Q: What does DFT (PBEsol) give for rhombohedral In₂GaAl₂N₅ (space group R3m, no. 160) (uniaxial [11̄00] strain of +1%)?
A: The atomic volume is 13 A^3/atom.

Task: estimate the DFT (r2SCAN) result for rhombohedral Zr₄CN₃ (space group R3̄m, no. 166) (6 GPa).
Answer: atomic volume 12 A^3/atom

Task: estimate the PET-OMat-S (machine-learned potential) result for Mg3Zn2O5 (space group C2/m) (remark: without LO-TO splitting).
Answer: maximum zone-center phonon frequency (no LO-TO splitting) 537 cm⁻¹

Task: estimate the PBEsol0 result for Sr2TeH2 (space group I4/mmm).
Answer: theoretical energy gap 3.0 eV

Q: What does hybrid DFT (HSE06) give for rhombohedral V₆C₃N (space group R3, no. 146) (in the Ta₆C₃N lattice)?
A: The theoretical energy gap is 0.0 eV.

Task: estimate the MACE-MPA-0 (machine-learned potential) result for monoclinic Ba₂LaZrO₆ (space group C2/m, no. 12).
Answer: atomic volume 17 A^3/atom

Q: What does DFT (PBEsol) give for AlN (space group R3m)?
A: The lowest zone-centre optic mode frequency (negative when imaginary) is 136.5 cm⁻¹, the average lattice thermal conductivity at 300 K is 204.8 W/(m K), the lattice thermal conductivity κ_⊥ (normal to c) at 300 K is 227.8 W/(m K) and the direction-averaged lattice contribution to the thermal conductivity at 300 K with every element isotopically pure is 205.0 W/(m K).
When AlN (P63mc) is measured, the thermal conductivity is 285 W/(m K) (295 K) and the thermal conductivity is 170 W/(m K) (packaging ceramic).

Task: estimate the DFT (LDA) result for monoclinic MgCd₂ZnSe₄ (space group Cm, no. 8).
Answer: atomic volume 26 A^3/atom